Computed values

tetragonal LaCdZnAl2 (I-4m2) | r²SCAN+D4 | density of states within about 0.2 eV of the Fermi level: 0.282 states/eV per atom
monoclinic K2ScInO4 (P2/m), fixed K2TlInO4 cell | PBEsol | calculated band gap: 2.4 eV
orthorhombic ordered Mg0.5Cd0.5As2 (P222_1), superlattice with 2/2 periodicity | r2SCAN | hole mass (harmonic mean over directions): 0.263 m_e
orthorhombic MgWRh2 (Cmmm) | optB88-vdW | density of states within about 0.4 eV of the Fermi level: 0.610 states/eV per atom
trigonal NaSrScF6 (P312) | MS-PBEl | volume: 16 Å³/atom
rhombohedral InGa2AlAs4 (R3m) | r2SCAN | lattice constant a: 4.086 Å | lattice constant c: 40.16 Å | density: 4.985 g/cm³ | mean distance to the nearest neighbour: 2.473 Å
Au2LiZn4 (R-3m) | PBEsol | bulk modulus: 96 GPa
rock-salt HfN, +1.6% strain along [111], no Poisson relaxation | r2SCAN | resistivity from phonons at 300 K (in the basal plane): 17.31 μΩ cm | resistivity from phonons at 300 K (along c): 16.81 μΩ cm | electron-phonon coupling constant λ: 1.007 | electrons' mean free path at 300 K: 4.021 nm [experiment: unstrained HfN (Fm-3m): resistivity = 33 μΩ cm (295 K, handbook value); unstrained HfN (rock-salt, Fm-3m): resistivity = 33 μΩ cm (bulk, approximate)]
tetragonal Sc3Pd2Cu (P4/mmm) | PBEsol+DMFT | largest lasting moment of a d shell in the paramagnet: 0.006 μB | largest instantaneous moment of a d shell: 0.738 μB | mass enhancement of the quasiparticles: 1.003
monoclinic PdPtAg10 (C2/m) | PBEsol | volume: 16 Å³/atom
trigonal La3Tl2Ga (P-3m1) | LDA | density of states within about 0.4 eV of the Fermi level: 0.826 states/eV per atom
tetragonal CaIr2SiSn (I4mm) | PBEsol | bulk modulus: 124 GPa
tetragonal ZnSnP2 (P-4m2), +1.6% biaxial strain in (001), no Poisson relaxation | PET-MAD-S 1.6 (machine-learned potential) | energy relative to the unstrained cell: 5.294 meV/atom | mean in-plane stress, positive in tension: 2.270 GPa
rhombohedral Re4S4Te3Se (R3m) | MACE-MPA-0 (machine-learned potential) | formation energy: -0.4 eV/atom
orthorhombic MgLaAgSi2 (F222) | LDA | volume: 19 Å³/atom
Sc2AgGa3 (Pmm2), at 16 GPa | PET-OMat-S (machine-learned potential) | volume: 16 Å³/atom
hexagonal perovskite BaNiO3, (10-10) plane strained biaxially by -0.75% | optB86b-vdW | energy relative to the unstrained cell: 1.263 meV/atom | mean in-plane stress, positive in tension: -1.694 GPa
cubic ScHgZnAl (F-43m) | PET-OMAD-S (machine-learned potential) | lowest optical phonon at the zone centre (negative if imaginary): 112.6 cm⁻¹
hexagonal MoCu2 (P6/mmm) | EAM (force field) | elastic constant C44: 20.99 GPa | Poisson's ratio (Hill average): 0.332 | longitudinal speed of sound in a polycrystal: 4.333 km/s | transverse speed of sound in a polycrystal: 2.171 km/s | elastic Debye temperature: 301.5 K
monoclinic RbCdIrBr4Cl2 (C2) | HISS | shear modulus (Hill average): 6.84 GPa | Young's modulus (Hill average): 18.05 GPa | highest zone-centre vibration of the computed cell: 322.3 cm⁻¹ | energy of mixing from RbCdIrCl6 and RbCdIrBr6 in the P312 structure: -0.226 meV/atom | Poisson's ratio (Hill average): 0.319 | longitudinal speed of sound in a polycrystal: 2.426 km/s
triclinic PdSe2I6 (P-1), under 4 GPa | r²SCAN+D3(BJ) | lattice constant a: 4.222 Å | lattice constant b: 7.309 Å | lattice constant c: 10.10 Å | density: 6.164 g/cm³ | mean distance to the nearest neighbour: 2.552 Å | mean distance from the I site to its first shell of neighbours: 2.607 Å
trigonal ordered Rb0.5K2.5P (P3m1), (0001) plane strained biaxially by +0.75% | r2SCAN | energy relative to the unstrained cell: 0.484 meV/atom | mean in-plane stress, positive in tension: 0.284 GPa
monoclinic Pb4Se2STe (Cm) | vdW-DF3-opt2 | formation energy: -0.5 eV/atom
monoclinic Li3PSe3S (Cm) | RS-DDH | calculated band gap: 3.7 eV